DFT results

tantalum vanadium carbide Ta$_{2}$VC$_{3}$ [I4/mmm], +0.75% biaxial strain parallel to (001) by revTPSS -> volume 10.6 Å³/atom
TaVSn$_{2}$S$_{6}$TeSe [P3m1], +2.4% biaxial strain parallel to (0001) by rVV10 -> volume 23.8 Å³/atom
Cd$_{4}$Te$_{3}$Se [R3m] by PET-OMat-S (machine-learned potential) -> volume 27.9 Å³/atom
SnSi [F-43m], -4.5% biaxial strain in the (111) plane by PET-MAD-S 1.6+D3(BJ) (machine-learned potential) -> volume 25.3 Å³/atom
MgCuO2 [#187], P3m1 order with 50% unlike pairs by GGA-PBEsol -> volume 10.8 Å³/atom
Ti3IrSi4 [Pm], -1% uniaxial strain along [001] by LDA -> volume 13.8 Å³/atom
BaPbNb2O6 [P4/mmm] by r²SCAN -> volume 13.6 Å³/atom
hafnium tungsten titanium silicide HfWTi$_{2}$Si$_{4}$ [Pm], +3% biaxial strain parallel to (010) by SevenNet-l3i5 (machine-learned potential) -> volume 15.6 Å³/atom
lithium indium ditelluride [R$\bar{3}$m] by GGA-PBEsol -> volume 26.3 Å³/atom
Ga$_{4}$P$_{3}$As [Amm2], at 6 GPa by GGA-PBE -> volume 20.1 Å³/atom
molybdic oxide [Pm$\bar{3}$m] by LDA -> volume 13.1 Å³/atom [experiment: MoO3 (Pnma): volume 12.69 Å³/atom (diffraction)]
lanthanum orthoantimonate [Cmc2$_{1}$] by LDA -> volume 13.3 Å³/atom
SnZnGe$_{2}$N$_{4}$ [Cm] by PET-MAD-S 1.6 (machine-learned potential) -> volume 13.4 Å³/atom
barium zirconium titanium oxide Ba$_{2}$ZrTiO$_{6}$ [P4mm], initial space group P4mm by rigid-ion Morse (force field) (remark: doubtful) -> volume 13.8 Å³/atom
NbAlN2 [P-3m1], -2.4% biaxial strain in the (0001) plane by LDA -> volume 9.0 Å³/atom
cadmium mercury sulfide Cd$_{2}$HgS$_{3}$ [P3m1], +2% biaxial strain parallel to (0001) by Stillinger-Weber (force field) -> volume 25.6 Å³/atom
Cd2SeTe [R3m] by r²SCAN -> volume 32.0 Å³/atom
rock-salt CaO [Fm-3m], at 6 GPa by PET-OMat-S (machine-learned potential) -> volume 13.5 Å³/atom [experiment: CaO (Fm-3m) at ambient pressure: volume 13.97 Å³/atom (293 K, diffraction)]
HfNbCN [R3m] by GGA-PBE -> volume 11.6 Å³/atom
tetragonal YMn8Ni4 [#139] by GGA-PBE -> volume 13.3 Å³/atom
Ti$_{2}$CGe MAX phase by r²SCAN -> volume 13.3 Å³/atom
CoNi$_{3}$Ge$_{2}$Si$_{2}$ [P4mm], [001] axis strained uniaxially by +0.8% by GGA-PBEsol -> volume 12.0 Å³/atom
Ga$_{2}$NP [R3m], at 3 GPa by GGA-PBE -> volume 15.7 Å³/atom
beta-germanium monotelluride by SevenNet-0 (machine-learned potential) -> volume 27.1 Å³/atom [experiment: volume 27.16 Å³/atom (diffraction)]